With DFT (LDA), we obtain for a neutral magnesium-site vacancy in Mg6SiO8 (Fm-3m) (60-atom supercell, elemental reference states) (remark: doubtful: it includes the strain energy of another functional's geometry) an E_f of 9.17 eV.
Experiment gives CdZn3Se4 (alloy, F-43m) a band gap of 2.46 eV (film, 15 K, photoluminescence). Calculations on a copper-for-cadmium substitution in CdZn3Se4 (Cm) (1/4 substitution) with DFT-PBEsol (remark: doubtful) yield a computed widest band gap in the vicinity of the Fermi level of 0.788 eV.
When undoped SiC (6-layer polytype, P63mc) is measured, the band gap is 3.02 eV (an indirect gap, less the exciton's binding energy, at 4.2 K, by photoluminescence). With AM05, we obtain for Cl substituting for C (site 1 of 3) in 6H-SiC (P63mc) (1 in 24) (remark: doubtful: the cell, or its vacuum, may be too small for this result) a computed widest band gap in the vicinity of the Fermi level of 0.291 eV.
With MACE-MPA-0 (machine-learned potential), we obtain for a zinc-for-gallium substitution in Zr3GaN2 (P6_3/mmc) (1/6 substitution) a substitution energy E_sub of 0.70 eV.